Sr3Ca3CoCu2Al3 in No. 8, at p = 1 GPa | HSE03+SOC | calculated band gap: 0.00 eV
LiYOS in No. 129 | PBEsol | volume: 15.2 Å³ per atom
Ba2Ni3 in No. 164 | LDA | density of states within about 0.4 eV of the Fermi level: 1.054 states/eV per atom
M'-type GdTaO4 | HSE06 | net magnetic moment: 1.17 μB per atom [observed: GdTaO4 (C2/c): saturation moment per atom = 1.147 μB (powder, saturating magnetisation at 2 K and 9 T)]
LiScSn2O6 in No. 146, +2.4% strain applied along the [0001] axis | HSE06 | lowest optical phonon at the zone centre (negative if imaginary): 151.0 cm⁻¹
GeBiTe3 in No. 148 | r2SCAN+D3(BJ) | volume: 33.8 Å³ per atom
Ga2Si2O7 in No. 12 | HSE06+BSE | refractive index at 589 nm with excitons: 1.811
LaNiSb2 in No. 129, +1% biaxial (110) strain at constant perpendicular cell length | LDA | density of states within about 0.2 eV of the Fermi level: 0.655 states/eV per atom
VPd7 in I4/mmm, +2% uniaxial strain along [110], other dimensions held | rVV10 | density of states within about 0.2 eV of the Fermi level: 1.053 states/eV per atom
MgCrO4 in No. 63 | SCAN | volume: 11.9 Å³ per atom [observed: volume = 11.78 Å³/atom (diffraction)]
MgBe3Se3Te in No. 25 | HSE06 | calculated smallest direct gap: 2.927 eV
HfSiO4 in No. 141, (110) in-plane biaxial strain of -1% | r²SCAN | energy relative to the unstrained cell: 2.414 meV/atom | mean in-plane stress, positive in tension: -3.611 GPa